DFT results

| Crystal | Functional | Poisson's ratio (polycrystalline average) | Elastic constant C12 [GPa] | Elastic constant C13 [GPa] | Elastic constant C33 [GPa] | Elastic constant C44 [GPa] | observed |
|---|---|---|---|---|---|---|---|
| 312 MAX phase Ti3GeC2 | r²SCAN | 0.205 | 96.8 | 97.5 | 350 | 138 | Poisson's ratio 0.19 (300 K, ultrasonic pulse echo) |